Crystal & Space group & System & Method & Remark & Atomic volume [A^3/atom] & experiment \\
\hline
bismuth selenide (Bi$_{2}$Se$_{3}$) & C2/m & - & rev-vdW-DF2 & - & 28.3 & Bi2Se3 (R-3m): volume 28.38 Å³/atom (diffraction) \\
In$_{9}$SnBi$_{2}$ intermetallic & P4/mmm & -1% biaxial strain in the (001) plane & r2SCAN & - & 28.3 & - \\
Mn$_{2}$CoIn intermetallic & F$\bar{4}$3m & - & PBEsol & doubtful & 13.3 & - \\
AsSSc$_4$SeTe & Imma, #74 & ordering with Imma symmetry, 100% of pairs unlike & r2SCAN & - & 20.8 & - \\
La$_{2}$YbO$_{4}$I & P4/mmm & +2% biaxial strain in the (001) plane & r2SCAN & - & 19.9 & - \\
L12 PdCu3 & Pm-3m & +2% uniaxial strain along [001] & PBEsol & - & 12.3 & unstrained PdCu3 (Pm-3m): volume 12.56 Å³/atom (diffraction) \\
Ba$_{2}$PtNi$_{3}$ intermetallic & R$\bar{3}$m & - & r2SCAN & - & 18.7 & - \\
scandium carbide (ScC$_{2}$) & C2/m & - & PBEsol & - & 10.9 & - \\
RbCu2Zn2As3 & P-4m2 & - & AM05 & - & 20.4 & - \\
InB3PBi3 & Pmm2 & - & PET-OMAD-S (machine-learned potential) & - & 20.7 & - \\
Ru$_{4}$CoPtAl$_{6}$ intermetallic & P4/mmm & +1% biaxial strain in the (001) plane & r2SCAN & - & 13.3 & - \\
tin germanide (Sn$_{7}$Ge$_{5}$) & Cm & - & r2SCAN & - & 24.0 & - \\
ZrNbGa$_{4}$ intermetallic & P6/mmm & - & r²SCAN+SOC & - & 16.7 & - \\
Cd$_{6}$Au intermetallic & R$\bar{3}$ & - & HSE12s & - & 21.3 & - \\
Zn$_{3}$Mg$_{2}$SSe$_{4}$ & R3m & - & MACE-MPA-0 (machine-learned potential) & - & 24.4 & - \\
copper cadmium oxide (Cu$_{2}$CdO$_{4}$) & I4$_{1}$/a & +3% biaxial strain in the (001) plane & PBEsol & - & 11.0 & - \\
Hf2Rh3 & I4/mmm & - & PET-MAD-S 1.6 (machine-learned potential) & - & 16.6 & - \\
Mn$_{2}$AlGa intermetallic & P4/mmm & - & PBEsol & - & 12.3 & - \\
Ni$_{4}$Au$_{3}$ intermetallic & I4/mmm & no spin & r2SCAN & - & 13.5 & - \\
SrLaAgS2Se & Cmcm & - & PBEsol & - & 25.3 & - \\
strontium zirconium nitride (Sr$_{2}$Zr$_{2}$N$_{5}$) & P4/mmm & - & LDA & - & 15.5 & - \\
iridium nickel silicide (IrNiSi$_{4}$) & R$\bar{3}$m & +0.8% uniaxial strain along [0001] & PET-OMAD-S (machine-learned potential) & - & 14.2 & - \\
Cu$_{2}$Fr$_{2}$Br$_{3}$Cl$_{3}$ & R$\bar{3}$m & - & PBEsol & - & 25.6 & - \\
Si$_{2}$CO$_{6}$ & C2 & +1% biaxial strain in the (001) plane & PET-OMat-S (machine-learned potential) & - & 10.8 & - \\
lanthanum copper selenide (LaCuSe$_{3}$) & R$\bar{3}$c & - & PBEsol & - & 21.5 & - \\
cubic double perovskite TaBiBa$_{2}$O$_{6}$ & - & - & PBEsol & - & 15.7 & - \\
radium nitride (RaN$_{2}$) & C2/c & -1.5% biaxial strain in the (010) plane & PBEsol & - & 19.1 & - \\
Co2ZrSi2 & I4/mmm & -1% uniaxial strain along [100] & mBEEF & - & 13.0 & - \\
beta-quartz-type AlPO$_{4}$ & - & +1% biaxial strain in the (0001) plane & PBEsol & - & 14.5 & unstrained AlPO4 (P3121): volume 12.86 Å³/atom (diffraction) \\
MgTaCo$_{6}$ intermetallic & P4/mmm & - & EAM (force field) & - & 13.2 & - \\
strontium niobium sulfide (SrNb$_{2}$S$_{6}$) & P$\bar{3}$1m & - & PBEsol & - & 23.8 & - \\
TiV2NiSi2 & R-3m & -3% biaxial strain in the (0001) plane & PBEsol & - & 14.9 & - \\